How well do first-principles methods describe Cu(NH3)2(C2N3)2 (P21/c)?

Volume. Calculations give 10.78 Å³/atom with r2SCAN+rVV10 and 11.19 Å³/atom with rev-vdW-DF2. Experiment gives 11.93 Å³/atom (298 K, diffraction).